Calculated properties

Ta3AlC2 MAX phase, [0001] axis strained uniaxially by -2.25% / PBEsol / volume 13 Å³/atom [lab value: unstrained Ta3AlC2 (P63/mmc): volume 13.32 Å³/atom (293 K, diffraction)]
CsNiSO4 in No. 62 / PBE+U / volume 19 Å³/atom
Zr2Sn2S7Se in No. 156, at 1 GPa / PET-OMat-S+D3(BJ) (machine-learned potential) / volume 22 Å³/atom
Sc4N3F3 in C2, +1% uniaxial strain along [100] / PBEsol / volume 13 Å³/atom
GeSc2Te4 in No. 119 / PBEsol / volume 28 Å³/atom
cubic CaF2 / PET-OMAD-S (machine-learned potential) / volume 13 Å³/atom [lab value: volume 13.59 Å³/atom (diffraction)]
InAl3P2As2 in No. 6, +0.8% equibiaxial strain in (001) / SevenNet-0 (machine-learned potential) / volume 24 Å³/atom
In3AlN4 in Pm / SevenNet-l3i5 (machine-learned potential) / volume 15 Å³/atom
β-Li3N, +2.25% equibiaxial strain in (10-10) / MACE-MPA-0 (machine-learned potential) / volume 9 Å³/atom [lab value: unstrained Li3N (P6/mmm): volume 11.36 Å³/atom (diffraction)]
Ta2Zr2CN3 in No. 123, at 8 GPa / PET-MAD-S 1.6 (machine-learned potential) / volume 11 Å³/atom
GaAlP2 in P-4m2, at 3 GPa / r²SCAN / volume 20 Å³/atom
LaPbPI2 in No. 187 / rVV10 / volume 45 Å³/atom
KAlGeO4 in No. 159 / MACE-MPA-0 (machine-learned potential) / volume 16 Å³/atom
ZrMoSi4 in No. 3 / MACE-MPA-0 (machine-learned potential) / volume 15 Å³/atom
InAlPSb in No. 115 / PBEsol+D3(BJ) / volume 27 Å³/atom
Ge7SnS4Se4 in No. 65 / PBEsol / volume 21 Å³/atom
LaBiAl2O6 in No. 121 / SevenNet-l3i5 (machine-learned potential) / volume 11 Å³/atom
Pb3CdSeTe3 in No. 47, [010] axis strained uniaxially by -2.4% / PBEsol / volume 30 Å³/atom
CdHgSSe in No. 156 / Stillinger-Weber (force field) / volume 26 Å³/atom
Nb5N6 in No. 193, -1% equibiaxial strain in (11-20) / PBEsol / volume 11 Å³/atom [lab value: unstrained Nb5N6 (P63/mcm): volume 11.02 Å³/atom (diffraction)]
Mn7Co in No. 47 / PBE / volume 11 Å³/atom
W3NbS8 in No. 187 / PBE+D3(BJ) / volume 18 Å³/atom
Sr2Mn14In3 in No. 148 / PBE / volume 18 Å³/atom
Nb3WO8 in No. 10, [010] axis strained uniaxially by -1% / PBEsol / volume 11 Å³/atom
Y6InAlN8 in No. 111 / PET-OMAD-S (machine-learned potential) / volume 16 Å³/atom
Pb2SSe in P4/nmm, -2.4% uniaxial strain along [001] / CHGNet 0.3.0 (machine-learned potential) / volume 29 Å³/atom
alpha-NaOH / CHGNet 0.3.0 (machine-learned potential) / volume 11 Å³/atom [lab value: NaOH (P21/m): volume 10.98 Å³/atom (diffraction)]
Mn2Al2PbGe in No. 99 / MACE-MPA-0 (machine-learned potential) / volume 17 Å³/atom
Sn3N4 in No. 220 / r2SCAN+D3(BJ)+SOC / volume 15 Å³/atom
tetragonal SnO / r2SCAN+D3(BJ) / volume 17 Å³/atom [lab value: volume 17.46 Å³/atom (diffraction)]
CsCl-type LiAu in Pm-3m / PBE / volume 15 Å³/atom
Ge2BiSbTe5 in No. 8 / rev-vdW-DF2 / volume 33 Å³/atom